First-principles data

Within PBEsol's harmonic phonons, and in part a learned potential's expansion of a structure that it relaxed and DFT didn't, B1 CsH is found to have a band-gap ZPR of -264 meV, a band gap shift ΔEg at 300 K with respect to the static-lattice value of -228 meV and a slope of Eg(T) at T ≈ 300 K of 0.042 meV/K.
Within r2SCAN+rVV10, Hg2As3F in C2/c is found to have a net magnetization of 0.00 Bohr magnetons per atom.
IrPdBe2 in Fm-3m was studied in PBEsol, where its λ × mean-squared phonon energy equals 207 meV² and its ω_log equals 24.6 meV.
Within HSE06, AuOCl in P21/c is found to have a calculated VBM–CBM gap of 1.71 eV.
RbBiS2 in C2/c was studied in r2SCAN+rVV10, where its pressure coefficient of the mean refractive index equals 77.16 10⁻³ per GPa, its maximum stress-optic constant C equals 106.65 per TPa, its maximum M2 (longitudinal acoustic mode) equals 342.11 10⁻¹⁵ s³/kg and its Brillouin figure (n⁷p²/ρv)_max equals 2762 10⁻⁹ m² s/kg.
ZnThN2 in R-3m was studied in r2SCAN, where its V/N equals 18.2 Å3/atom.
Within a calculation of effective masses (r2SCAN on HSE06+D3's structure, without spin-orbit coupling), 3R-ZrCl2 in R3m is found to have a lightest principal electron mass of 0.75 m₀, a largest principal value of the conduction-band effective mass tensor of 0.85 m₀, an electron density-of-states effective mass of 2.52 m₀, a splitting between the lowest and next conduction bands at the conduction band minimum of 1.17 eV, a smallest vertical gap to the next band up among states near the conduction band edge of 0.62 eV and an avg. mh* of 0.68 m₀.
Within Boltzmann equation in PET-MAD, on a structure that the potential relaxed and DFT didn't, LiNbO2 in R3m (temperature: 300, grain: 20) is found to have a MLIP-BTE ⟨κ_lat⟩ at 300 K of 17.42 W/(m K), a κL along the highest-κL direction (BTE, MLIP, 300 K) of 23.34 W/(m K), a κL along the lowest-κ direction at 300 K (MLIP, BTE) of 5.59 W/(m K), an anisotropy factor κ_lat(max)/κ_lat(min) at T = 300 K from the BTE with MLIP force constants of 4.18, a MLIP-BTE average κ_lat at 300 K with no isotope scattering of 17.52 W/(m K) and an avg. phonon linewidth/frequency (300 K, BTE, ML potential) of 2.6 %.
KAsBr6 in R-3 was studied in r2SCAN+rVV10, where its net magnetization equals 0.00 Bohr magnetons per atom.
Within r2SCAN, SnTaS2 in P63/mmc is found to have a net magnetization of 0.00 Bohr magnetons per atom.
YBr4O(ClO2) in Pc was studied in r2SCAN+rVV10, where its heat of formation equals -0.93 eV per atom.
CaZn4Al in Cmmm was studied in r2SCAN, for the best-conducting or the mean polarisation, where its energy of the lowest-lying plasmon mode for the most conducting or the mean polarization equals 12.33 eV.
half-Heusler TaIrSn was studied in r2SCAN, where its calculated VBM–CBM gap equals 1.17 eV. Experimentally, TaIrSn (F-43m) has an optical gap of 2.4 eV (diffuse reflectance).
Ba2Sc2O5 in Pbam was studied in r2SCAN, where its V/N equals 15.7 Å3/atom.
Within PBEsol, Zr2SnSb3 in P-4m2 is found to have an electrical resistivity of a square nanowire 8 nm wide at 300 K of 52.9 μΩ cm.
Within r2SCAN, La3H2S2 in R-3m is found to have a V/N of 21.2 Å3/atom.
BeICl in P42/nmc was studied in r2SCAN+rVV10, where its heat of formation equals -1.15 eV per atom.
BiNiSe2 in P4/nmm was studied in r2SCAN, where its V/N equals 24.5 Å3/atom.
Within optB86b-vdW, ThNBr in P4/nmm is found to have a calculated lowest direct bandgap of 2.59 eV.
Within r2SCAN, Ag2BeTe2 in P-4m2 is found to have a net magnetization of 0.00 Bohr magnetons per atom.
KAgO in I4/mmm was studied in G0W0 with spin-orbit coupling, where its calculated VBM–CBM gap equals 3.19 eV.
LiBeSb in P63mc was studied in r2SCAN+rVV10, where its density equals 4.54 g/cm3, its E_compound − E_competing phases equals 14 meV/atom and its cohesive energy of the solid equals 3.09 eV per atom.
Within r2SCAN+rVV10, rock-salt TlBr in Fm-3m is found to have a heat of formation of -0.92 eV per atom. In experiments on TlBr (Pm-3m), the formation enthalpy is -172 kJ/mol (298 K).
Within r2SCAN, Zn(IO3)2 in P21 is found to have a V/N of 14.9 Å3/atom.